Calculated properties

cesium chromium sulfide (CsCr5S8) (C2/m); r2SCAN+rVV10 (remark: not the ground state); maximum local spin moment 2.911 Bohr magnetons
chromium aluminum telluride (Cr4AlTe8) (F-43m), (001) surface plane, 11.1 Å thick film; HSE06 hybrid DFT (remark: doubtful: this k-mesh is coarse for a metal); E_vac − EF 5.48 eV
(100) USiS surface (P4/nmm), 7.4 Å thick film; DFT-LDA; electronic DOS in a window of about ±0.2 eV centered on the Fermi energy 1.944 states/eV per atom; spin polarization near the Fermi level 78.33 %; maximum local spin moment 1.720 Bohr magnetons
(110) platinum surface (I4/mmm), 11.9 Å thick film; r2SCAN meta-GGA; computed energy gap 0.00 eV; vs experiment: bulk Pt (phase not stated): band gap = 0 eV (a metal, no gap)
barium vanadium cobalt oxide (BaV2CoO8) (P-3), (11-20) surface plane, 7.7 Å thick film; r2SCAN+rVV10; computed energy gap 0.46 eV
CoCu2Al8 (C2/m), (001) surface, 9.9 Å film; HSE06 hybrid DFT; electronic DOS in a window of about ±0.2 eV centered on the Fermi energy 0.206 states/eV per atom
ordered Ba0.5Sr0.5CdCr2O8 (P-4m2); PET-MAD-S 1.6 (machine-learned potential); maximum zone-centre phonon frequency ω_max of the modelled cell 982.2 cm-1
TiNb3C2N2 (I4/mmm), hafnium dopant on a niobium site (HfNb) (next to 2 C and 4 N), on 1 of 12 sublattice sites; MS0; electronic DOS in a window of about ±0.4 eV centered on the Fermi energy 0.383 states/eV per atom
InGaAl4P6 (P3m1), neutral Al-on-In antisite, 48-atom cell; HSE06 hybrid DFT; computed largest Eg near the Fermi energy 2.018 eV; computed HOMO-LUMO energy gap ΔEHL 2.018 eV
silver arsenate (P-43n), tantalum dopant on an arsenic site (TaAs), 12.5% Ta doping; r2SCAN meta-GGA; cell parameter a 6.151 Å; avg. dopant–NN distance (4 neighbors) 1.864 Å; change in cell volume per atom 0.588 %
pyrite-type RuS2 (Pa-3), N substituting for S, 1 in 16; r2SCAN meta-GGA; cell parameter a 5.589 Å; avg. dopant–NN distance (4 neighbors) 2.182 Å; change in cell volume per atom -2.213 %
barium cadmium sulfide (BaCdS2) (Pnma); DFT-LDA; atomic volume 25.1 A^3/atom; vs experiment: volume = 26.38 Å³/atom (diffraction)
Sr-Ag-Zn compound Sr2AgZn (P4/mmm), (110) surface plane, 8.2 Å thick film; r2SCAN meta-GGA (remark: doubtful); electronic DOS in a window of about ±0.2 eV centered on the Fermi energy 0.765 states/eV per atom
hafnium cobalt silicide (Hf3Co2Si3) (Cmcm); DFT (PBEsol); atomic volume 14.8 A^3/atom
Pb7STe6 (C2/m); r2SCAN meta-GGA; cell parameter a 7.905 Å; lattice parameter b 4.564 Å; length of lattice vector c 26.19 Å
Pt3GeBi5, (10-10)-cut slab, approximately 11 Å thick, indexed in the ordered unit cell, with As on the outermost Bi sites; r2SCAN meta-GGA; E_vac − EF 4.84 eV
Ba-Cu-Sn compound BaCuSn (P4/nmm), strontium dopant on a barium site (SrBa), on 1 of 8 sublattice sites; r2SCAN meta-GGA; cell parameter a 4.736 Å; length of lattice vector c 7.646 Å; avg. dopant–NN distance (10 neighbors) 3.444 Å; change in cell volume per atom -1.127 %
Rb2LiAsO4 (P21), strontium dopant on a rubidium site (SrRb) (7-fold site), on 1 of 8 sublattice sites; HISS; computed largest Eg near the Fermi energy 2.465 eV; computed HOMO-LUMO energy gap ΔEHL 2.387 eV; total spin magnetic moment of the cell 1 Bohr magnetons; maximum local spin moment 0.244 Bohr magnetons
gallium tantalate (I41md); DFT-LDA; computed Eg^dir 2.224 eV
Sr-Mg-Cd-La compound Sr3MgCd3La (I4/mmm); PET-MAD-S 1.6 (machine-learned potential); K0 29 GPa
beryllium zinc sulfide (BeZnS2) (Pmn21); PET-MAD-S 1.6 (machine-learned potential); E_form -1.13 eV/atom
protactinium dioxide (Fm-3m), zirconium dopant on a protactinium site (ZrPa), on 1 of 8 sublattice sites; DFT (PBEsol); cell parameter a 5.357 Å; avg. dopant–NN distance (8 neighbors) 2.273 Å; change in cell volume per atom -1.959 %
Au-Cu-In compound AuCuIn, (001)-cut slab, ca. 14 Å thick, in the ordered crystal's own setting; DFT (PBEsol); cell parameter a 3.925 Å; average distance from each atom to its closest neighbor 2.682 Å; z_max − z_min of the atomic positions 11.15 Å
pyrite iridium oxide; vdW-DF; electronic DOS in a window of about ±0.4 eV centered on the Fermi energy 0.622 states/eV per atom
Ru-Rh-Ni-Al compound RuRhNi2Al4 (P4/mmm), cobalt dopant on a ruthenium site (CoRu), on 1 of 4 sublattice sites; HSE06 hybrid DFT (remark: doubtful: it includes the strain energy of another functional's geometry); substitutional energy 0.20 eV
Sc4Pd2AuGa (R-3m), (10-10) surface, 5.4 Å film; DFT (PBEsol); E_vac − EF 3.47 eV
CrPSe4 (P-1), neutral Se vacancy (site 2 of 4), 36-atom cell; DFT-LDA; total spin magnetic moment of the cell 18 Bohr magnetons; maximum local spin moment 3.175 Bohr magnetons
calcium copper nitride (Ca2CuN2) (I4/mmm); HSE06 hybrid DFT; electronic DOS in a window of about ±0.4 eV centered on the Fermi energy 0.501 states/eV per atom
ilmenite-type CuVO3 (R-3), bismuth dopant on a vanadium site (Bi_V), on 1 of 8 sublattice sites; PBEsol+U; total spin magnetic moment of the cell 2 Bohr magnetons; maximum local spin moment 0.458 Bohr magnetons
Sn2Ge5Se2Te5 (Cm), antimony dopant on a selenium site (SbSe) (next to 6 Ge), on 1 of 6 sublattice sites; r2SCAN meta-GGA (remark: doubtful); substitutional energy 0.98 eV
Zr-Pd-Zn compound ZrPd2Zn2, (100)-cut slab, approximately 11 Å thick, indexed in the ordered unit cell, with Au on the outermost Pd sites; rev-vdW-DF2; E_vac − EF 4.80 eV
lanthanum gold gallium silicide (LaAu2GaSi) (P4/nmm), (100) surface plane, 4.3 Å thick film; BLYP; E_vac − EF 3.36 eV